Computed values

At the DFT-LDA level, Fe2GaAs (P21, #4) shows a V/N of 11.8 Å3/atom. According to PET-MAD-S 1.6 (machine-learned potential), ordered Sn0.125Ge0.125Si0.75 (Pm, #6) (uniaxially strained by +1.5% along [010]) has a V/N of 22.3 Å3/atom. According to DFT (PBE), B2 TiRu (under 3 GPa) has a V/N of 14.5 Å3/atom. In the lab, TiRu (Pm-3m) at ambient pressure shows a volume of 14.47 Å³/atom (diffraction). According to DFT (PBEsol), ordered Sn0.2Ge0.8S0.2Se0.8 (C2/m, #12) has a V/N of 22.0 Å3/atom. According to DFT (PBE), BaSrHfTiO6 (Cm) (-1% uniaxial strain along [001]) has a V/N of 13.4 Å3/atom. According to rigid-ion Morse (force field), MgZn2O3 (I-4m2, #119) has a V/N of 11.8 Å3/atom. At the MACE-MPA-0 (machine-learned potential) level, ordered Mg0.25Cd0.5Zn0.25O (Amm2, #38) shows a V/N of 14.5 Å3/atom. At the PW91 level, Pb3Se2Te (P-3m1) (-1.5% biaxial strain in the (0001) plane) shows a V/N of 31.2 Å3/atom. According to DFT (PBE), wurtzite InP (P63mc) has a V/N of 26.3 Å3/atom. As measured, InP (F-43m) has a volume of 25.03 Å³/atom (diffraction). At the SevenNet-l3i5 (machine-learned potential) level, ordered PbZr0.5Ti0.5O3 (Pmm2, #25) shows a V/N of 14.5 Å3/atom. According to DFT (PBE), CGeSi14 (P-42m, #111) has a V/N of 19.1 Å3/atom. According to DFT-LDA, In3Al2BN6 (Cm, #8) has a V/N of 11.7 Å3/atom. At the PET-OMAD-S (machine-learned potential) level, ZnGaS2Cl (P2/m, #10) (under 1.5 GPa) shows a V/N of 19.1 Å3/atom. At the DFT (PBEsol) level, CaMgS2 (P4/mmm) shows a V/N of 20.1 Å3/atom. At the DFT (PBE) level, Pt3NiSi4 (Pm, #6) (+1% equibiaxial strain in (001)) shows a V/N of 14.7 Å3/atom. According to PET-OMAD-S (machine-learned potential), α-CuInSe2 has a V/N of 24.1 Å3/atom. As measured, it has a volume of 24.30 Å³/atom (293 K, diffraction).